First-principles data

derived from HSE06, and from the study of self-trapping (r2SCAN+rVV10, with the carrier's self-interaction removed), with any spin-orbit correction predicts that rhombohedral Rb₄CdW₂O₆F₆ in #166 has a calculated band gap, with any spin-orbit shift, less the depth of the self-trapped hole's level of 2.37 eV.
r2SCAN+rVV10 gives the (0001) trigonal Nb₅S₈ surface in #149 a work function of 6.18 eV.
revTPSS predicts that cubic HfRu₈Si₇ in #221 has a magnetic moment of 0.00 μB/atom.
Experimentally, Pb2BiVO6 (Pc) has a volume of 16.36 Å³/atom (diffraction). r2SCAN gives orthorhombic Pb₂BiVO₆ in #36 a volume of 16.5 Å³/atom.